HSE06 run on rubidium sodium mercury arsenide Rb2Na2HgAs2 (R-3m) finished: computed min. direct gap = 1.173 eV
mBEEF run on Zr-Ir-Li-Al compound ZrIrLiAl (F-43m) finished: formation energy = -0.8 eV per atom
rVV10 run on ordered MoSSe0.5Te0.5 (P3m1) finished: cell volume per atom = 21 Å^3/atom
PET-OMAD-S (machine-learned potential) run on ordered AlP0.5As0.25Sb0.25 (I-4) (remark: without LO-TO splitting) finished: highest Γ-point phonon frequency = 418 cm-1
r2SCAN run on Pd-Al compound PdAl2 (Fm-3m), +2.4% biaxial strain in the (001) plane (remark: without LO-TO splitting) finished: highest Γ-point phonon frequency = 303 cm-1
rVV10 run on ordered In0.25Al0.25Ga0.5Te0.25Se0.75 (Cm), +1.6% biaxial strain in the (100) plane finished: computed band gap = 0.2 eV
HSE03 run on HfTiNb8 (Cmmm), +3% biaxial strain in the (010) plane finished: cell volume per atom = 19 Å^3/atom
r2SCAN run on Cs4RbCuO2Te (P4/mmm), +1.12% shear strain between [110] and [001] finished: softest optical mode frequency at q = 0 (negative if unstable) = 28.94 cm-1
r2SCAN run on nickel zirconium oxide NiZrO3 (R-3) (remark: doubtful) finished: average electron effective mass = 2.41 m₀
PET-OMat-S+D3(BJ) (machine-learned potential) run on MgLuNS (P4/mmm) finished: formation energy = -1.6 eV per atom
SevenNet-l3i5 (machine-learned potential) run on OsSi2 (P4/mmm) finished: Voigt–Reuss–Hill shear modulus = 58.87 GPa, VRH Young's modulus = 157.9 GPa, elastic stiffness coefficient c11 = 225.7 GPa, elastic stiffness coefficient c12 = 118.3 GPa, elastic stiffness coefficient c13 = 122.5 GPa, elastic stiffness coefficient c33 = 339.3 GPa
SCAN run on potassium yttrium sulfide KYS2 (P-3m1) finished: formation energy = -2.2 eV per atom
PBEsol run on InGaZnO4 (R3m) finished: cell volume per atom = 12 Å^3/atom
HSE06 run on gadolinium thallium sulfide GdTlS2 (R-3m) finished: computed band gap = 2.1 eV
HISS run on Rh-In compound Rh2In3 (P-3m1) finished: average DOS within approximately ±0.2 eV of the Fermi level = 0.495 states/eV per atom
LDA run on Mg-Cu-Sn compound Mg2CuSn (F-43m) (remark: doubtful: it includes the strain energy of another functional's geometry) finished: formation energy = 0.0 eV per atom
PBEsol run on MoSiGe (P3212), at 3 GPa (remark: without LO-TO splitting) finished: highest Γ-point phonon frequency = 363 cm-1
HSE06 run on Ru3Zn2Si (Cmmm), on the lattice of Ru3Al2Si finished: computed band gap = 0.0 eV
SOGGA run on Ba2HgP2 (I4/mmm) finished: bulk modulus B_0 = 29 GPa
PET-OMat-S (machine-learned potential) run on SiO2 (I4/m) finished: cell volume per atom = 10 Å^3/atom [observed: SiO2 (P3121): volume = 12.58 Å³/atom (diffraction)]
r2SCAN run on Rb2PdF3Br (Amm2) finished: cell volume per atom = 23 Å^3/atom
HSE06 run on AlB2As2Sb (Imm2) (remark: doubtful: it includes the strain energy of another functional's geometry) finished: formation energy = 0.1 eV per atom
HSE06 run on Zr-Ir compound ZrIr (Cmcm) finished: cell volume per atom = 17 Å^3/atom [observed: ZrIr (Pm-3m): volume = 18.26 Å³/atom (diffraction)]
optB88-vdW run on yttrium zirconium arsenide YZrAs2 (R-3m), on the lattice of YZrP2 finished: softest optical mode frequency at q = 0 (negative if unstable) = 157.8 cm-1